DFT results

Compound & Symmetry & System & lab value & Functional & Remark & Result \\
\hline
Sr₃Zr₂O₇ & #139 & - & - & DFT-HSE06 & - & theoretical smallest valence-to-conduction band separation at the same k-point 5.06 eV; D_calc 5.19 g/cm3; energy above the convex hull of competing phases 33 meV/atom \\
Eu₃Pb₇ & #65 & (010) face & - & DFT-r2SCAN & - & molecular NH₃ adsorption energy (DFT, r2SCAN) -0.75 eV \\
Al₂VO₅ & #63 & (011) face & - & r²SCAN+U+rVV10 & - & surface energy σ 1.17 J/m^2 \\
Mg4Te3S & Pmn21 & (110) surface & - & r²SCAN+rVV10 & - & ionization potential (IP) 6.21 eV \\
PaOs₃ & #221 & - & - & r²SCAN+rVV10 & - & shear modulus 119 GPa; tensile modulus 314 GPa \\
barium dititanate & #62 & - & - & DFT-HSE06 & - & min[E_CB2(k) − E_CB1(k)] for k near the CBM (HSE06, up to 5 eV) 0.00 eV \\
CaAg₈Zn₁₅Al₈O₃₂ & #82 & - & - & r²SCANh & - & theoretical VBM–CBM gap 1.72 eV \\
ReIr & #187 & - & - & DFT-r2SCAN & - & net magnetization 0.00 μB per atom \\
langasite-type BNGS & - & - & - & HSE06 with spin-orbit coupling where it matters, over all directions & - & electron effective mass m* 1.37 m₀ \\
melilite-type Y₂Be₂SiO₇ & - & - & - & DFT-r2SCAN & - & hydrogenic donor ionization energy E_D 134.2 meV; donor Bohr radius 5.2 angstrom; total (electronic + ionic) dielectric constant ε_0 for screening of a point charge 10.7 \\
10H-silicon carbide & #156 & magnesium in an interstitial position (Mgᵢ) & - & the study of a defect (r²SCAN, against HSE06's band edges) & - & energy of formation of the defect with the Fermi energy at the gap centre, in the growth limit that favours it 4.83 eV; interstitial E_f at E_F = E_g/2 (elemental chemical potential) 4.83 eV \\
Rb₂ZnSnTe₄ & #82 & - & - & DFT-HSE06 & - & ΔE_f -0.74 eV atom⁻¹ \\
LiSnBr₃ & #161 & (112̄0) face & - & r²SCAN+rVV10 & - & surface energy σ 0.23 J/m^2 \\
Sc₂V₂C₃ & #12 & - & - & r²SCAN+rVV10 & - & average volume per atom 12.2 Å³/atom \\
BaErAgSe₃ & #63 & - & - & r²SCAN+rVV10 & 4f levels left out & theoretical VBM–CBM gap 1.58 eV \\
PuFeAl₄ & #51 & (101) face & - & DFT-r2SCAN & - & surface energy σ 1.56 J/m^2 \\
Ti₅N₂ & #15 & - & - & DFT-PBEsol & - & shear modulus 97 GPa; tensile modulus 247 GPa \\
yttrium platinum antimonide & #216 & - & band gap 0.16 eV (high-temperature resistivity) & DFT-HSE06 & - & theoretical smallest valence-to-conduction band separation at the same k-point 0.89 eV; theoretical SOC-corrected band gap 0.66 eV \\
RbCu₂Sb₂ & #139 & - & - & DFT-r2SCAN & - & net magnetization 0.00 μB per atom \\
Bi4CdTe7 & P-3m1 & - & - & DFT-HSE06 & - & theoretical VBM–CBM gap 0.72 eV \\
Hf₂Sb₃Te & #58 & (110) face & - & r²SCAN+rVV10 & - & surface energy σ 0.79 J/m^2 \\
Mg₄Ga₂N & #141 & - & - & DFT-r2SCAN & - & compression modulus 74 GPa \\
Cu₈Mg₄Ge₄Te₁₅S & #8 & - & - & HSEsol & - & average volume per atom 27.1 Å³/atom \\
Ba₂CdSe₃ & #62 & - & - & DFT-HSE06 & - & theoretical VBM–CBM gap 2.58 eV \\